At the DFT-r2SCAN level, Sr2MnO3F (P4/nmm) shows a density ρ of 5.14 g/cm^3, a signed distance to the hull of all other phases (positive above) of 27 meV per atom and an energy of cohesion of 5.33 eV atom⁻¹. According to DFT-r2SCAN, LaNiC2 (Amm2) has a net magnetization of 0.00 μ_B/atom. At the r2SCAN+rVV10 level, IrSeBr (Pnma) shows an E_f of -0.26 eV atom⁻¹. According to DFT-r2SCAN, Ba2B5O9Cl (C2) has a net magnetization of 0.00 μ_B/atom. At the DFT-HSE06 level, Ba2CeSnO6 (I4/m) shows a computed direct band gap of 4.26 eV. At the DFT-PBE level, TmRu3B2 (P6/mmm) shows a modulus of rigidity (G) of 108 GPa and a Young's modulus E of 280 GPa. At the DFT-HSE06 level, SrF2 (Pnma) shows a computed band gap of 9.54 eV. According to r2SCAN+U, KV3O5 (P21) has a V/N of 11.9 Å³ per atom. At the r2SCAN+U level, KLaO2 (R-3m) shows an E_f of -2.94 eV atom⁻¹. At the r2SCAN+U level, pyrochlore Mn2Sc2O7 shows a bulk modulus K of 225 GPa. At the r2SCAN+rVV10 level, Ba2SiTe4 (P21/m) shows a net magnetization of 0.00 μ_B/atom. At the r2SCAN+rVV10 level, ThTiI6 (R3) shows an E_f of -1.21 eV atom⁻¹. At the DFT-r2SCAN level, Cs3NaMo2O8 (P-3m1) shows an E_f of -2.27 eV atom⁻¹. Experiment gives Cs3NaMo2O8 (P-3m1) a formation enthalpy of -3000 kJ/mol for Cs3NaMo2O8 (glaserite type, powder, 298.15 K, solution calorimetry in 2 M HNO3). At the DFT-r2SCAN level, MgMn2Zn (F-43m) shows a V/N of 15.4 Å³ per atom. At the r2SCAN+U level, tapiolite-(Mn) (MnTa2O6) shows a net magnetization of 0.00 μ_B/atom. At the DFT-r2SCAN level, antiperovskite Mn3SnN (Pm-3m) shows a modulus of rigidity (G) of 59.7 GPa and a Young's modulus E of 147 GPa.